Compound & Space group & Case & Method & Remark & Result & experiment \\
\hline
MgZn2O3 & Cm & -0.8% biaxial strain in the (001) plane & DFT-LDA & - & energy relative to the unstrained cell 1.115 meV/atom; mean in-plane stress, positive in tension -1.795 GPa & - \\
SnSi$_{5}$ & P3m1 & - & GFN1-xTB (tight binding) & without LO-TO splitting & highest zone-center phonon frequency 467 cm⁻¹ & - \\
WMoSe$_{4}$ & - & two-dimensional (2D) nanosheet & PBE0 & - & computed smallest direct gap 2.677 eV & - \\
TiPtS4 & P2/m & - & rev-vdW-DF2 & - & computed smallest direct gap 0.468 eV & - \\
AgPbFeF$_{6}$ & P-31c & - & PBE+U & - & volume 16.6 Å³ per atom & - \\
ZnHg3Se4 & P-43m & - & DFT (PBEsol) & - & longitudinal speed of sound in a polycrystal 3.191 km/s; transverse speed of sound in a polycrystal 1.490 km/s; elastic Debye temperature 166.3 K & - \\
TiWO$_{5}$ & Amm2 & - & PET-OMat-S (machine-learned potential) & - & volume 13.4 Å³ per atom & - \\
Si$_{2}$GeN$_{4}$ & P2$_{1}$/m & +2.4% shear strain between [100] and [010] & WC & - & hole mass (harmonic mean over directions) 1.071 m_e & - \\
ZrSiO4 & Cmmm & at 3 GPa & DFT (PBEsol) & - & lattice constant a 6.338 Å; lattice constant b 6.511 Å; lattice constant c 2.944 Å; density 5.011 g/cm³; mean distance to the nearest neighbour 1.842 Å; mean distance from the Zr site to its 6 nearest neighbours 2.060 Å & ZrSiO4 (zircon, I41/amd) at ambient pressure: density = 4.669 g/cm³ (at STP) \\
clinopyroxene CaMgSi$_{2}$O$_{6}$ & - & +2% biaxial strain in the (001) plane & rigid-ion Morse (force field) & - & volume 11.6 Å³ per atom & unstrained CaMgSi2O6 (C2/c): volume = 10.98 Å³/atom (diffraction) \\
C$_{5}$Si$_{7}$ & P3m1 & +5.4% shear strain between [1-100] and [0001] & DFT (PBEsol) & - & density of states within about 0.4 eV of the Fermi level 0.182 states/eV per atom; energy relative to the unstrained cell 9.724 meV/atom; shear stress 4.882 GPa & - \\
ZrTa3Si4 & Pmm2 & - & DFT (PBEsol) & doubtful & volume 16.1 Å³ per atom & - \\